Simulation summary

DFT (PBEsol) gives InB₆As₇ (R3, #146) a single-crystal elastic constant C13 of 46.01 GPa, a single-crystal elastic constant C33 of 275.7 GPa, a single-crystal elastic constant C44 of 86.95 GPa, a Poisson's ratio (Hill) of 0.184, an estimated Vickers hardness (empirical correlation) of 14.42 GPa and an aggregate compressional wave velocity V_P of 6.708 km s⁻¹.
DFT (PBEsol) gives CsCoCl₃ (cesium cobalt trichloride) (P6₃/mmc, #194) (ε_biax = +1.5% in the (0001) plane) (remark: doubtful) a strain energy per atom of 1.101 meV atom⁻¹.
hybrid DFT (HSE06) gives zinc blende magnesium selenide (ε_biax = -3% in the (001) plane) a strong optical absorption onset E_onset at 10 μm⁻¹ of 4.918 eV, a reflectance R at λ = 589 nm of 13.13 %, a refractive index at 589 nm of 2.136, an optical extinction coefficient at a wavelength of 589 nm of 0.000, a refractive index at 193 nm of 3.020 and an optical extinction coefficient at a wavelength of 193 nm of 1.554. As measured, unstrained MgSe (phase not stated) has a refractive index of 2.44 (at 589 nm).
hybrid DFT (HSE06) gives Sr2FeZnO6 (Fm-3m) (at 3 GPa) a net magnetic moment μ of 0.40 μB per atom.
DFT (PBEsol) gives face-centered cubic gold (-2.4% strain applied along the [110] axis) (remark: doubtful: the k-mesh, or the interpolation on it, may be too coarse) a strain energy per atom of 2.267 meV atom⁻¹ and a uniaxial stress (tension positive) of -3.544 GPa.
GW (G0W0@HSE06) predicts that BiNS₂F₆ (Cmmm, #65) has a calculated E_g of 5.64 eV.
HSE06+D3 predicts that C₁₄H₆Mn₂O₆ (P-1, #2) (P = 1.5 GPa) has a cell parameter a of 6.501 Å, a b-axis lattice constant of 6.641 Å, a c-axis lattice parameter of 8.058 Å, a D_calc of 2.057 g/cm³, an average nearest-neighbour interatomic distance of 1.182 Å and a d_min(H–first shell) of 1.073 Å. Measurements on C14H6Mn2O6 (P-1) find a = 6.764, b = 6.99, c = 8.232 Å (single crystal, 150 K, single-crystal X-ray diffraction, on the paper's own axes).
PET-OMat-S (machine-learned potential) gives NpCo2 (R-3m) (remark: doubtful) an incompressibility of 131 GPa.
Tersoff (force field) predicts that Si2C3 (C2/m) (+1% uniaxial strain along [100]) (remark: doubtful: it relaxed to a cell whose proportions differ from the given one's by over 8%) has a volume per atom of 9.6 Å3/atom.
SevenNet-l3i5 (machine-learned potential) gives Zn2CoSn (P63/mmc) a lowest zone-center optical phonon frequency (negative if imaginary) of 33.40 1/cm.
PET-OMat-S (machine-learned potential) gives Sr₃As₂ (strontium arsenide) (R-3c, #167) a modulus of rigidity (Hill average) of 14.33 GPa, a modulus of elasticity (Hill average) of 37.14 GPa, a ΔE relative to P-3m1 of 6.13 meV atom⁻¹, a Poisson's ratio (Hill) of 0.296, an aggregate compressional wave velocity V_P of 3.688 km s⁻¹ and a transverse wave speed c_T in a polycrystalline solid of 1.986 km s⁻¹.
DFT (PBEsol) predicts that HfSiO₄ (hafnium silicate) (F-43m, #216) (-2.4% strain applied along the [110] axis) has an orientationally averaged electronic relative permittivity ε_r,∞ of 2.258 and a static refractive index n(0) averaged over directions of 1.503. Experiment gives unstrained HfSiO4 (phase not stated) an electronic permittivity of 3.8.
r2SCAN+D3(BJ) predicts that C₆H₈In₂O₄ (P-1, #2) has a static dielectric constant ε_0 of 5.3.
r2SCAN+D4 predicts that GaAl₂Sb₃ (P3m1, #156) (ordered P3m1 structure with 17% unlike-atom pairs) has a calculated E_g of 0.76 eV.
DFT (PBEsol) gives HgInAsSe (R3m) a modulus of rigidity (Hill average) of 20.16 GPa, a modulus of elasticity (Hill average) of 53.67 GPa, a single-crystal elastic constant C11 of 83.29 GPa, a single-crystal elastic constant C12 of 37.19 GPa, a single-crystal elastic constant C13 of 35.15 GPa and a single-crystal elastic constant C33 of 95.20 GPa.
DFT (LDA) predicts that TaWCo₉Cu (R3m, #160) has an electronic DOS in a window of about ±0.4 eV centered on the Fermi energy of 1.237 states/eV per atom, a spin polarisation in the vicinity of the Fermi level of -40.10 % and a largest single-site spin moment (m_max) of 1.246 Bohr magnetons.
PET-OMAD-S (machine-learned potential) predicts that Cd2Zn2STe3 (R3m) has a lowest zone-center optical phonon frequency (negative if imaginary) of 26.79 1/cm.
WC predicts that Cu₃Ag₂Sn (Amm2, #38) (+3.6% strain applied along the [100] axis) has a calculated E_g of 0.00 eV.
DFT (r2SCAN) predicts that LiBiO2 (P63/mmc) has a calculated E_g of 0.85 eV.
DFT (PBEsol) predicts that NaLiAgF₆ (P-31c, #163) has an E_f of -1.76 eV atom⁻¹.
MS-B86bl gives Sr₂ZrIrO₆ (C2/m, #12) (P = 6 GPa) a net magnetic moment μ of 0.10 μB per atom.
hybrid DFT (HSE06) predicts that VSnO2 (R-3m) has an electronic DOS in a window of about ±0.2 eV centered on the Fermi energy of 0.107 states/eV per atom, a spin polarisation in the vicinity of the Fermi level of 8.66 % and a largest single-site spin moment (m_max) of 1.694 Bohr magnetons.
SevenNet-l3i5 (machine-learned potential) predicts that Pd₂Si (palladium silicide) (P6₃/mmc, #194) (remark: without LO-TO splitting) has a highest optical phonon frequency at Γ of 330 1/cm.
hybrid DFT (HSE06) gives Mg₂Y₃In (P-3m1, #164) an electronic DOS in a window of about ±0.2 eV centered on the Fermi energy of 0.611 states/eV per atom.